Simulation summary

## AlBNP (No. 187), 4 GPa
PBEsol+D3(BJ) results
cell volume per atom: 12.9 Å³/atom

## SnSiO₄ (No. 3), (010) biaxial strain, ε = +1.6%
r2SCAN results
calculated band gap Eg: 2.76 eV

## In3GaAl2N6 (P3m1), +0.5% biaxial strain in the (10-10) plane
PBEsol results
strain energy per atom: 0.553 meV per atom
average in-plane stress (tensile positive): 1.492 GPa

## AlB2-type TaB₂
PBEsol results
single-crystal elastic constant C13: 210.0 GPa
single-crystal elastic constant C33: 484.8 GPa
single-crystal elastic constant C44: 227.3 GPa
ν (Hill average): 0.230
longitudinal sound speed in the polycrystalline material: 6.961 km s⁻¹
speed of sound (shear waves, polycrystal): 4.121 km s⁻¹

## ZrVS2Se2, sheet
PBEsol results
work function φ: 5.48 eV

## ScPbSe2I (I-4m2)
RPBE+SOC results
cell volume per atom: 37.0 Å³/atom

## Li₂TeO₄ (No. 63)
PBEsol results
softest optical mode frequency at q = 0 (negative if unstable): 37.38 1/cm
average high-frequency dielectric constant: 3.454
mean long-wavelength refractive index: 1.859

## Y₂ScAlN₄ (No. 160)
PET-OMat-S (machine-learned potential) results
cell volume per atom: 12.3 Å³/atom

## ScInAlN₃ (No. 156), keeping the ScInGaN₃ lattice
PBE0 results
calculated minimum vertical band gap: 4.179 eV

## TaNbC₂ (No. 123)
WC results
density of electronic states g(E) within roughly 0.2 eV on either side of the Fermi level: 0.333 states/eV per atom
average band velocity magnitude at EF: 8.634 10⁵ m/s

## Cd₅SSe₂Te₂ (No. 160), (0001) biaxial strain, ε = -4.5%
PET-OMat-S (machine-learned potential) results
strain energy per atom: 30.28 meV per atom
average in-plane stress (tensile positive): -3.535 GPa

## AlB₂N₃ (No. 8), (001) in-plane biaxial strain of +2.4%, no out-of-plane cell relaxation
rev-vdW-DF2 results
hole conductivity effective mass (directional harmonic mean): 1.091 m₀
strain energy per atom: 23.89 meV per atom
average in-plane stress (tensile positive): 17.24 GPa

## MnFe₃Co₂Ni₂ (No. 69), (001) biaxial strain, ε = -1%
PBE results
unit-cell edge length a: 6.103 angstrom
b: 7.696 angstrom
unit-cell parameter c: 7.904 angstrom
density: 8.189 g/cm^3
⟨dNN⟩: 2.456 angstrom
minimum first-shell distance around Ni: 2.456 angstrom

## BiGa₂N₃ (No. 156)
MACE-MPA-0+D3(BJ) (machine-learned potential) results
softest optical mode frequency at q = 0 (negative if unstable): 24.10 1/cm

## NaKMnF₄ (No. 107)
HSE06 results
net magnetization: 0.71 μ_B/atom

## KRb₃Ni₂O₄ (No. 38), (001) in-plane biaxial strain of +2.4%, no out-of-plane cell relaxation
PBE results
calculated band gap Eg: 1.11 eV

## LiMnAsO₄ (No. 82), [001] axis strained uniaxially by -1.6%
PET-OMat-S (machine-learned potential) results
cell volume per atom: 14.2 Å³/atom

## TaS (No. 187)
r2SCAN results
density of electronic states g(E) within roughly 0.2 eV on either side of the Fermi level: 0.576 states/eV per atom
average band velocity magnitude at EF: 6.647 10⁵ m/s

## CsTlBrF₂ (No. 44)
r2SCAN+D3(BJ) results
cell volume per atom: 27.1 Å³/atom

## HfZr₃O₈ (No. 71)
SevenNet-l3i5 (machine-learned potential) results
softest optical mode frequency at q = 0 (negative if unstable): 84.54 1/cm

## Sb₂S₃ (No. 166), (0001) biaxial strain, ε = +0.75%
PBE+D3(BJ) results
softest optical mode frequency at q = 0 (negative if unstable): 55.72 1/cm

## La2Co3 (Cmce), +3% uniaxial strain along [100]
MACE-MPA-0 (machine-learned potential) results
cell volume per atom: 19.3 Å³/atom
measured: unstrained La2Co3 (Cmce): volume = 19.59 Å³/atom (diffraction)

## Co₃Cu₃Cd₂N₂ (No. 115), (001) biaxial strain, ε = +1.6%
PBE results
(001) out-of-plane strain: -1.512 %

## W₂O₃S₃ (No. 35)
PET-OMat-S+D3(BJ) (machine-learned potential) results
remark: doubtful: it relaxed to a cell whose proportions differ from the given one's by over 8%
cell volume per atom: 24.2 Å³/atom